Calculated properties

- RhCoNiAl3 (P4mm): PBE theoretical band-gap energy 0.0 eV
- wurtzite AlN (P6_3mc): PBEsol formation energy from the elements -1.5 eV/atom [measured: formation enthalpy = -318 kJ/mol, or -1.65 eV/atom (298 K, Kubaschewski thermochemical tables)]
- PdCuSn2 (P-3m1): PBEsol bulk resistivity × MFP, directional mean 10.21 10⁻¹⁶ Ω m², basal-plane ρλ 9.254 10⁻¹⁶ Ω m², ρ_0λ along c 12.85 10⁻¹⁶ Ω m², Poisson's ratio (Voigt–Reuss–Hill average) 0.352, longitudinal sound velocity v_l (polycrystalline) 4.147 km/s, isotropic aggregate V_S 1.984 km/s
- rock salt BaTe (Fm-3m): GW (G0W0@PBE) theoretical minimum vertical band gap 2.914 eV